Simulation summary

HSE06+D3 run on C5H3BrN2O2 (#1), 4 GPa finished: me* = 1.55 m₀
r2SCAN+rVV10 run on strontium plumbate (#221) finished: average volume per atom = 15.0 Å3/atom; vs lab value: SrPbO3 (Pnma): volume = 14.54 Å³/atom (diffraction)
PET-OMat-S (machine-learned potential) run on Sr2FeCrSe6 (Fm-3m) (remark: without LO-TO splitting) finished: highest phonon wavenumber at q = 0 (without LO–TO splitting) = 216 cm-1
DFT (r2SCAN) run on AlGaPSb (#156) finished: Hill-averaged shear modulus GH = 38.35 GPa, E_VRH = 96.09 GPa, C11 = 115.7 GPa, C12 = 40.15 GPa, C13 = 29.41 GPa, C33 = 156.0 GPa
DFT (r2SCAN) run on CuKRbP (#11) finished: average volume per atom = 27.6 Å3/atom
hybrid DFT (HSE06) run on Nb6Ti7Li2O30 (#143) (remark: doubtful) finished: me* = 1.90 m₀
DFT (r2SCAN) run on RhCoAl (Fmmm) finished: computed VBM–CBM gap = 0.00 eV
SevenNet-0 (machine-learned potential) run on AgNi2IrO6 (#146) finished: average volume per atom = 11.3 Å3/atom
PET-MAD-S 1.6 (machine-learned potential) run on MgCd2ZnSe4 (P-42m) finished: C44 = 27.21 GPa, ν_VRH = 0.333, isotropic aggregate VP = 3.941 km/s, transverse wave speed cT in a polycrystalline solid = 1.973 km/s, Debye temperature derived from elastic moduli = 220.9 K
rev-vdW-DF2 run on OsGe (#198) (remark: doubtful: it includes the strain energy of another functional's geometry) finished: formation energy = 0.12 eV per atom
r2SCAN+rVV10 run on Ag2MoBr6 (R-3), +1% uniaxial strain along [11-20], other dimensions held finished: DOS within ~0.2 eV of EF = 0.555 states/eV per atom, spin polarization ratio near the Fermi energy = 96.44 %, maximum spin magnetic moment on a single atom = 2.073 μB, strain energy = 0.291 meV per atom, uniaxial stress (tension positive) = 0.440 GPa
GAM run on Ga4PdCo2Ir (#166) finished: formation energy = -0.56 eV per atom
MACE-MPA-0 (machine-learned potential) run on YYbO4 (#8) finished: Hill-averaged shear modulus GH = 42.03 GPa, E_VRH = 112.0 GPa, ν_VRH = 0.333, isotropic aggregate VP = 4.995 km/s, transverse wave speed cT in a polycrystalline solid = 2.501 km/s, Debye temperature derived from elastic moduli = 351.4 K
WC run on zinc-blende BeS (F-43m), -1.5% biaxial strain in the (111) plane finished: me* = 0.36 m₀
DFT-LDA run on Co2PdGeSi2 (P4/mmm) finished: net spin moment = 0.12 μ_B/atom
hybrid DFT (HSE06) run on MgHg2Zn3Te6 (Pmm2) finished: computed direct band gap = 1.313 eV